Simulation summary

tetragonal SrCdF4 [P4/nmm] by PBEsol → lowest ω_opt(Γ) (< 0 if imaginary) 49.69 cm^-1, one-third of the trace of the high-frequency dielectric tensor 2.573, mean long-wavelength refractive index 1.604, linear birefringence (e-ray index minus o-ray index) -0.007
MoSeTe [R3m], +4.5% shear strain between [1-100] and [0001] by PBE0@PBE → computed smallest valence-to-conduction band gap at the same k-point 2.564 eV
cubic ZnSe, +3% biaxial strain in the (111) plane by PBE → lowest ω_opt(Γ) (< 0 if imaginary) 175.9 cm^-1
AgNO3 [R3m] by PBEsol+D3 → direction-averaged hole mass m_h (harmonic mean) 2.070 m_0
trigonal PtNiAl3 [P3m1] by r2SCAN → volume 14.8 A^3/atom
hexagonal Li2AgNbO4 [P-6m2] by PBEsol → volume 12.7 A^3/atom
wurtzite InSb, +1% biaxial strain in the (11-20) plane by revPBE+D3(BJ) → computed E_gap 0.00 eV; vs measured: unstrained InSb (sphalerite, F-43m): band gap 0.17 eV (300 K, direct)
tetragonal ScAuGe [P4222] by PBEsol → volume 21.0 A^3/atom; vs measured: ScAuGe (P63mc): volume 18.34 Å³/atom (diffraction)